Q: What does LDA give for BaSrGa2 (space group C2) (remark: doubtful: it includes the strain energy of another functional's geometry)?
A: The ΔHf is -0.40 eV/atom.

Task: estimate the HSE06 result for LiTa3O8 (space group P21/c) (remark: doubtful).
Answer: directionally averaged hole effective mass (harmonic mean) 1.756 m₀

Q: What does PET-OMat-S (machine-learned potential) give for TiWO5 (space group Cm)?
A: The VRH shear modulus G is 58.14 GPa, the VRH-averaged elastic modulus E is 155.3 GPa, the Poisson's ratio from the Hill-averaged bulk and shear moduli is 0.335, the polycrystalline longitudinal sound velocity is 6.565 km/s, the aggregate shear-wave velocity VS is 3.267 km/s and the Debye temperature from elastic wave velocities is 457.5 K.

Q: What does HSE06+D3 give for C17H22B10 (space group P-1) (at 1 GPa)?
A: The longest B–X distance (X = first-shell neighbor) is 1.184 Å and the volume change is -7.147 %.

Task: estimate the HSEsol result for La2AsN (space group P4/mmm) (+1.2% uniaxial strain along [110]) (remark: doubtful: the gap is so narrow that the bands may be crossed or inverted).
Answer: computed band gap 0.09 eV

Task: estimate the SevenNet-0 (machine-learned potential) result for CuAlGaTe4 (space group P222).
Answer: lowest zone-centre optic mode frequency (negative when imaginary) 52.14 cm-1

Task: estimate the HSE06 result for CsAs4N3O6 (space group P6/mmm) (+3.6% shear strain between [1-100] and [11-20]).
Answer: average nearest-neighbor distance 1.771 Å, distance from cesium to the closest atom in its first coordination shell 3.308 Å and longest Cs–X distance (X = first-shell neighbor) 3.373 Å

Q: What does OFR2 give for Y4Al5Zn (space group Amm2) (+1% uniaxial strain along [100], other dimensions held)?
A: The DOS near EF (about ±0.2 eV) is 0.777 states/eV per atom.

Q: What does PBEsol give for Nb2Zr2CN3 (space group R-3m)?
A: The DOS near EF (about ±0.2 eV) is 0.350 states/eV per atom.

Task: estimate the optB86b-vdW result for Fe2PdPtTe8 (space group C2/m) (+2% biaxial strain in the (001) plane).
Answer: computed band gap 0.00 eV

Q: What does r²SCAN give for Fe4Pt3Mn (space group Pmmm)?
A: The DOS near EF (about ±0.2 eV) is 0.567 states/eV per atom, the spin polarization ratio near the Fermi energy is -46.68 %, the VRH shear modulus G is 60.63 GPa, the VRH-averaged elastic modulus E is 163.9 GPa, the largest single-site spin moment (m_max) is 3.879 Bohr magnetons and the Poisson's ratio from the Hill-averaged bulk and shear moduli is 0.352.

Q: What does SevenNet-l3i5 (machine-learned potential) give for CaAsF (space group Cmcm) (remark: doubtful: it relaxed to a cell whose proportions differ from the given one's by over 8%)?
A: The V/N is 18.1 A^3/atom.

Task: estimate the r²SCAN result for zirconium orthogermanate (space group P4/nbm).
Answer: V/N 10.3 A^3/atom
Measurements on ZrGeO4 (I41/a) find a volume of 10.41 Å³/atom (diffraction).

Task: estimate the LDA result for CsYMnCl6 (space group P-31m) (remark: doubtful: it includes the strain energy of another functional's geometry).
Answer: ΔHf -1.87 eV/atom

Q: What does r²SCAN+D3(BJ) give for Hf3Ti2S5Se5 (space group Cm) (-2% biaxial strain in the (010) plane)?
A: The unit-cell edge length a is 13.42 Å, the b-axis length is 3.632 Å, the unit-cell parameter c is 13.52 Å, the calculated density is 5.982 g/cm^3, the average nearest-neighbor distance is 2.493 Å and the distance from selenium to the closest atom in its first coordination shell is 2.480 Å.

Task: estimate the PET-MAD-S 1.6 (machine-learned potential) result for Nb4Ru5Cu (space group C2/m).
Answer: VRH shear modulus G 75.87 GPa, VRH-averaged elastic modulus E 202.4 GPa, Poisson's ratio from the Hill-averaged bulk and shear moduli 0.334, polycrystalline longitudinal sound velocity 5.460 km/s, aggregate shear-wave velocity VS 2.727 km/s and Debye temperature from elastic wave velocities 366.8 K

Task: estimate the r²SCAN result for Hg3Ni4Si (space group P4/mmm) (at 9 GPa) (remark: doubtful).
Answer: calculated density 13.33 g/cm^3

Q: What does PBEsol give for BaLaMn2S5 (space group P4/mmm) (+0.75% biaxial strain in the (001) plane)?
A: The DOS near EF (about ±0.2 eV) is 0.329 states/eV per atom, the spin polarization ratio near the Fermi energy is 1.29 %, the largest single-site spin moment (m_max) is 3.738 Bohr magnetons, the magnetocrystalline anisotropy energy E_MCA (positive favors an easy axis) is 0.013 meV atom⁻¹, the magnetocrystalline anisotropy energy per unit volume (positive values favor an easy axis) is 0.096 MJ/m³ and the orbital contribution to the magnetic moment of the most magnetic element is 0.001 Bohr magnetons.

Task: estimate the HSE06 result for NbMnGa (space group I4mm) (on the lattice of VMnGa).
Answer: DOS near EF (about ±0.2 eV) 0.546 states/eV per atom and avg. Fermi velocity vF 4.461 10⁵ m/s

Task: estimate the PET-OMat-S (machine-learned potential) result for Sr2Si3 (space group Cmcm).
Answer: ΔHf -0.39 eV/atom

Task: estimate the r²SCAN result for In2PAs (space group P-3m1).
Answer: ΔHf -0.06 eV/atom

Task: estimate the MACE-MPA-0 (machine-learned potential) result for NiIr7 (space group I4/mmm).
Answer: ΔHf 0.02 eV/atom

Q: What does GFN1-xTB (tight binding) give for tungsten(IV) sulfide (space group P-6m2) (remark: doubtful: it relaxed to a cell whose proportions differ from the given one's by over 8%)?
A: The electron effective mass is 0.60 m₀.

Task: estimate the mBEEF result for MoSnTe4 (space group Cmc21).
Answer: DOS near EF (about ±0.4 eV) 0.389 states/eV per atom, spin polarization ratio near the Fermi energy 2.78 % and largest single-site spin moment (m_max) 1.086 Bohr magnetons

Task: estimate the PBEsol result for Cd2Mg3S3Se2 (space group Imm2) (+0.8% biaxial strain in the (010) plane).
Answer: directionally averaged hole effective mass (harmonic mean) 0.472 m₀, energy difference ΔE with respect to the unstrained lattice 0.718 meV atom⁻¹ and average in-plane stress (tensile positive) 0.665 GPa

Q: What does r²SCAN give for Hf2Ti2NbN5 (space group R-3m)?
A: The V/N is 10.6 A^3/atom.

Task: estimate the r²SCAN+rVV10 result for Mo3S4Te2 (space group P-3m1).
Answer: DOS near EF (about ±0.2 eV) 0.288 states/eV per atom

Q: What does r²SCAN+D3(BJ)-ATM give for MoNbAs3 (space group C2/m)?
A: The computed band gap is 0.00 eV.

Task: estimate the optPBE-vdW result for C13H9BrN2O2Te (space group P21/c).
Answer: computed band gap 1.34 eV

Task: estimate the r²SCAN50 result for Ba4Zn2PNAs2 (space group Pm) (remark: doubtful: the step to a band edge, which was taken from another method's bands, may not hold here).
Answer: computed band gap 3.37 eV

Q: What does r²SCAN give for In3AsSb2 (space group Cm) (-0.8% uniaxial strain along [010])?
A: The DOS near EF (about ±0.2 eV) is 0.379 states/eV per atom.

Q: What does PBEsol give for Au4TeSeS6 (space group P1) (on the lattice of Ag4TeSeS6)?
A: The computed band gap is 0.58 eV.